DFT results

orthorhombic In₂Ga₂P₃As (space group Pmm2), +1% [100] uniaxial strain by PBEsol → hole conductivity effective mass (directional harmonic mean) 0.114 m_0, elastic strain energy 0.694 meV/atom, uniaxial stress σ (positive in tension) 0.998 GPa
orthorhombic InGa₃N₃Sb (space group Pmm2) by r²SCAN (remark: doubtful: it includes the strain energy of another functional's geometry) → ΔHf -0.20 eV per atom
monoclinic CuZn₂O₃ (space group Cm) by SevenNet-0 (machine-learned potential) (remark: without LO-TO splitting) → highest Γ-point phonon frequency 499 cm⁻¹
SiGe (space group Imm2) by GFN1-xTB (tight binding) → transverse acoustic velocity vT in polycrystalline form 3.293 km/s, Debye characteristic temperature from elastic data 383.4 K
BaSrNb2O6 (space group Fm-3m), -0.75% biaxial strain in the (001) plane by MACE-MPA-0 (machine-learned potential) → average volume per atom 13.8 Å^3/atom
rhombohedral Bi₃SbS₃Te₃ (space group R3m), +1% [1-100] uniaxial strain by PBE+D3(BJ) → hole conductivity effective mass (directional harmonic mean) 0.260 m_0, elastic strain energy 0.490 meV/atom, uniaxial stress σ (positive in tension) 0.560 GPa
tetragonal Ti₂Mo₂CN (space group I-4m2), +2.4% (100) biaxial strain by PBE → c-axis lattice parameter 8.732 Å, theoretical density 6.570 g/cm3, avg. NN distance rNN 2.042 Å, d_min(N–first shell) 2.060 Å, d_max from N to its first coordination shell 2.174 Å, lattice strain perpendicular to the (100) planes -1.239 %
tetragonal LuSc₄N₅ (space group I4/m) by LDA (remark: doubtful: it includes the strain energy of another functional's geometry) → ΔHf -2.30 eV per atom
cubic zirconium disulfide (ZrS₂) (space group Fm-3m) by PBE → single-crystal elastic constant C11 209.7 GPa, single-crystal elastic constant C12 51.04 GPa, single-crystal elastic constant C44 -4.04 GPa
tetragonal ZrTaCSi (space group P4/mmm) by MACE-MPA-0 (machine-learned potential) → average volume per atom 15.1 Å^3/atom
orthorhombic Cu₃AsS₄ (space group Pmn2₁), +0.5% (001) biaxial strain by PBE+D3(BJ) → average volume per atom 18.2 Å^3/atom [observed: unstrained Cu3AsS4 (Pmn21): volume = 18.27 Å³/atom (diffraction)]
YInGa2O6 (space group P-3m1), -3% biaxial strain in the (0001) plane by LDA → hole conductivity effective mass (directional harmonic mean) 1.897 m_0
tetragonal CsMn₂B₂ (space group I4/mmm) by BLYP → density of electronic states g(E) within roughly 0.2 eV on either side of the Fermi level 0.468 states/eV per atom, spin polarization ratio near the Fermi energy -15.33 %, maximum local spin moment 1.994 Bohr magnetons
GeWO5 (space group I4mm) by r²SCAN → ΔHf -1.86 eV per atom
orthorhombic CsCu₂Br₃ (space group Cmcm), +0.5% [010] uniaxial strain by r²SCAN → a-axis lattice constant 9.667 Å, length of lattice vector b 12.69 Å, c-axis lattice parameter 5.761 Å, theoretical density 4.697 g/cm3, avg. NN distance rNN 2.670 Å, d_min(Cs–first shell) 3.672 Å [observed: CsCu2Br3 (Cmcm): a = 9.871, b = 12.348, c = 5.813 Å (diffraction, on the paper's own axes)]
hexagonal WMo₂N₃ (space group P-6m2), +2% (11-20) biaxial strain by r²SCAN → lattice strain perpendicular to the (11-20) planes -1.425 %
MgAg (space group R-3m), -4.5% biaxial strain in the (0001) plane, other dimensions held by LDA → density of electronic states g(E) within roughly 0.2 eV on either side of the Fermi level 0.308 states/eV per atom, avg. Fermi velocity vF 10.45 10⁵ m/s, elastic strain energy 47.73 meV/atom, avg. in-plane stress (+ = tension) -10.96 GPa
LiAg2Al (space group Fm-3m) by LDA → average volume per atom 14.8 Å^3/atom [observed: volume = 15.74 Å³/atom (diffraction)]
monoclinic GaAlO₃, -2% (001) biaxial strain by PBE0@PBE → theoretical lowest direct bandgap 6.444 eV [observed: GaAlO3 (alloy, R-3c): band gap = 6.45 eV (film, XPS energy-loss onset)]
hexagonal Pt₄SiGe (space group P-6m2) by PET-OMat-S (machine-learned potential) → ΔHf -0.35 eV per atom
orthorhombic In₃PAs₂ (space group Imm2) by GFN1-xTB (tight binding) (remark: without LO-TO splitting) → highest Γ-point phonon frequency 326 cm⁻¹
orthorhombic GeV₃C₃Sn (space group Pmm2) by rSCAN → average volume per atom 14.6 Å^3/atom
monoclinic WMo₂S₆ (space group Cm), +1.5% [010] uniaxial strain by GW (G₀W₀@PBE) → theoretical band gap Eg 1.15 eV
Pd2Au7Sn3 (space group P3m1) by PET-OMat-S (machine-learned potential) → single-crystal elastic constant C11 126.8 GPa, single-crystal elastic constant C12 101.7 GPa, single-crystal elastic constant C13 79.98 GPa, single-crystal elastic constant C33 109.2 GPa, single-crystal elastic constant C44 4.89 GPa
cubic CsPbCl3 (space group Pm-3m) by CHGNet 0.3.0 (machine-learned potential) → average volume per atom 37.9 Å^3/atom [observed: volume = 35.22 Å³/atom (diffraction)]
Sn5Ge3O8 (space group Cm) by r2SCAN+rVV10 (remark: doubtful: the cell's symmetry or starting geometry may have kept it from a lower structure) → hole conductivity effective mass (directional harmonic mean) 1.034 m_0
monoclinic Cu₂Al₂SbPCl₂ (space group C2), -1.6% (100) biaxial strain by PET-OMat-S (machine-learned potential) → elastic strain energy 3.012 meV/atom, avg. in-plane stress (+ = tension) -1.188 GPa
rhombohedral PtPdSi₄ (space group R-3m), +1.5% shear, axes [1-100] and [0001] by PBE (remark: doubtful) → elastic strain energy -0.169 meV/atom
19H-silicon carbide by r2SCAN+D4 (remark: doubtful: it includes the strain energy of another functional's geometry) → ΔHf -0.38 eV per atom [observed: SiC (phase not stated): formation enthalpy = -65.3 kJ/mol, or -0.338 eV/atom (298 K)]
h-BN (space group P63/mmc) by GW (G₀W₀@LDA) → theoretical band gap Eg 4.99 eV [observed: band gap = 6.4 eV (hexagonal, approximate)]
orthorhombic Mg₂H₂SiO₅ (space group Imm2) by PBEsol → a-axis lattice constant 8.502 Å, length of lattice vector b 10.79 Å, c-axis lattice parameter 5.043 Å, theoretical density 2.278 g/cm3, avg. NN distance rNN 1.470 Å
Sr2HfNbO6 (space group P4/mmm) by MACE-MPA-0 (machine-learned potential) (remark: without LO-TO splitting) → highest Γ-point phonon frequency 709 cm⁻¹